Simulation summary

- Li4Mn3Cl10 in Cm: r2SCAN+U+rVV10 (remark: with most of the surface rearranged) equilibrium crystal shape (ECS) elongation 1.11, particle flatness (Wulff model) 1.24, sphericity of the Wulff shape 0.90
- Mg3TiO2(BO3)2 in Pmc21, no. 26, ion: H, by: interstitial, directions: 1: a learned potential (on structures that it relaxed and DFT didn't) MLFF-predicted migration energy Em of H_i along the easiest route 0.13 eV
- La2Pb3 in P-1, no. 2: r²SCAN average volume per atom 31.9 A^3/atom
- Ti3InC2 in P63/mmc, no. 194, elements: metals: r²SCAN minimum site-exchange energy of two unlike atoms 4.81 eV
- Lu2O2S in P-3m1, no. 164: HSE theoretical band gap 4.23 eV; vs measured: optical gap 4.48 eV (at an unstated temperature, by diffuse reflectance, on a powder)
- Zr5Ge3C (11-22) surface in P63/mcm, no. 193: r²SCAN surface energy per unit area 1.84 J/m^2
- AlF3 in Pm-3m: r²SCAN calculated density 3.00 g/cm3, energy above the convex hull of competing phases 10 meV per atom, energy of cohesion 5.42 eV atom⁻¹; vs measured: AlF3 (R-3c): density 3.07 g/cm³ (288 to 298 K), cohesive energy 5.35 eV per atom (heats of formation)
- ZnRu15C64O64 in C2/m: r2SCAN+rVV10 E_form -0.67 eV atom⁻¹
- Ca8HoCr7F40 in P-1, no. 2: r2SCAN+U (remark: 4f moments left out; the magnetic order is undecided) magnetization M 0.05 μB/atom
- MgFeV(P2O7)2 in P1, no. 1: r2SCAN+U bulk elastic modulus 69 GPa
- chalcopyrite MgSnAs2 in I-42d, (110) surface: r²SCAN ionization potential 5.42 eV
- Mg6Se5S in C2/m, no. 12: r2SCAN+rVV10 E_form -1.50 eV atom⁻¹